At the PBEsol, at 300 K with vibrations, on the crystal relaxed again in that level, cubic Li2O [Fm-3m, no. 225] shows a volume of 8.3 Å3/atom. As measured, Li2O (Fm-3m) has a volume of 8.23 Å³/atom (diffraction).

According to vdW-DF3-opt2, tetragonal Zn3As2 [P4_2/nmc, no. 137] has a volume of 20.6 Å3/atom. As measured, it has a volume of 20.33 Å³/atom (diffraction).

According to DFT (PBE), full-Heusler Ni2ZrSn has a volume of 15.7 Å3/atom. In the lab, Ni2ZrSn (Fm-3m) shows a volume of 15.45 Å³/atom (diffraction).

At the AM05 level, NH6AsO4 [I-42d] shows a volume of 9.9 Å3/atom. Experimentally, it has a volume of 9.53 Å³/atom (diffraction).

At the LAK level, Cr2AlC MAX phase [P6_3/mmc, no. 194] shows a volume of 11.8 Å3/atom.

According to rev-vdW-DF2, Li2CdGeS4 [Pmn21] has a volume of 21.3 Å3/atom. Experiment gives it a volume of 21.10 Å³/atom (296 K, diffraction).

At the HSEsol level, antifluorite Rb2O [Fm-3m] shows a volume of 24.5 Å3/atom. In experiments on it, the volume is 25.52 Å³/atom (diffraction).

According to DFT (PBEsol), hexagonal PtPb has a volume of 21.9 Å3/atom. When it is measured, the volume is 21.49 Å³/atom (diffraction).

According to rev-vdW-DF2, La2Hf2O7 pyrochlore has a volume of 14.2 Å3/atom.

At the r²SCAN+D3 level, smithsonite (ZnCO3) [R-3c] shows a volume of 9.3 Å3/atom. In the lab, it shows a volume of 9.39 Å³/atom (diffraction).

At the B3LYP level, Pb2(VO)3(SeO3)5 [Pnma] shows a volume of 15.9 Å3/atom. Experimentally, Pb2(VO)3(SeO3)5 (Pnma) has a volume of 14.74 Å³/atom (293 K, diffraction).

At the r²SCAN0 level, cubic SrB6 [Pm-3m, no. 221] shows a volume of 10.4 Å3/atom.

According to DFT (PBEsol), monoclinic Gd(NO3)(OH)2 [P2_1, no. 4] has a volume of 9.9 Å3/atom. Experiment gives it a volume of 10.11 Å³/atom (296 K, diffraction).

At the r²SCANh level, monoclinic GdCd4O(BO3)3 [Cm, no. 8] shows a volume of 11.9 Å3/atom. Experimentally, it has a volume of 12.04 Å³/atom (293 K, diffraction).

According to DFT (PBEsol), millerite (NiS) [R3m, no. 160] has a volume of 13.2 Å3/atom. As measured, it has a volume of 14.02 Å³/atom (diffraction).

According to rev-vdW-DF2, half-Heusler YNiSb has a volume of 21.1 Å3/atom. As measured, it has a volume of 20.96 Å³/atom (diffraction).

According to OFR2, B2 IrAl [Pm-3m, no. 221] has a volume of 13.3 Å3/atom.

According to r²SCAN+rVV10, hexagonal close-packed Os has a volume of 13.9 Å3/atom. When it is measured, the volume is 13.99 Å³/atom (diffraction).

According to DFT (r2SCAN), Sn2Ta2O7 [Fd-3m] has a volume of 13.7 Å3/atom. Measurements on Sn2Ta2O7 (Fd-3m) find a volume of 13.08 Å³/atom (diffraction).

According to HSEsol, inverse spinel CoFe2O4 [Imma, no. 74] has a volume of 10.2 Å3/atom.

At the PBE0 level, ThCr2Si2-type LaPd2As2 shows a volume of 19.4 Å3/atom.

According to BLYP, monoclinic K4Ge(P2S6)2 [C2/c, no. 15] (remark: it relaxed far from the starting structure) has a volume of 34.4 Å3/atom. Experimentally, it has a volume of 25.91 Å³/atom (293 K, diffraction).

According to optB88-vdW, orthorhombic RbPSe6 [Pca2_1, no. 29] has a volume of 29.0 Å3/atom. As measured, it has a volume of 28.92 Å³/atom (293 K, diffraction).

At the vdW-DF-cx level, monoclinic BiMnO3 [C2/c, no. 15] shows a volume of 12.0 Å3/atom.

According to r²SCAN+rVV10, monoclinic Sb2O5 [C2/c, no. 15] has a volume of 11.4 Å3/atom. When it is measured, the volume is 11.37 Å³/atom (diffraction).

At the r²SCAN+D3 level, chalcopyrite CdSiAs2 [I-42d] shows a volume of 23.6 Å3/atom.

At the rVV10 level, siderite (FeCO3) shows a volume of 9.9 Å3/atom. Experimentally, it has a volume of 9.77 Å³/atom (diffraction).

At the SCAN level, tetragonal NdAlGe [I4_1md, no. 109] shows a volume of 22.0 Å3/atom.

According to r²SCAN+D4, orthorhombic CsGdCdSe3 [Cmcm, no. 63] has a volume of 31.9 Å3/atom. Measurements on CsGdCdSe3 (Cmcm) find a volume of 31.48 Å³/atom (153 K, diffraction).

According to rVV10, L12 ZrRh3 [Pm-3m, no. 221] has a volume of 15.9 Å3/atom. Measurements on it find a volume of 14.68 Å³/atom (diffraction).

At the AM05 level, Ba6Ge25 clathrate shows a volume of 24.8 Å3/atom.

According to DFT (LDA), NdScO3 [Pnma] has a volume of 12.4 Å3/atom. As measured, it has a volume of 12.91 Å³/atom (diffraction).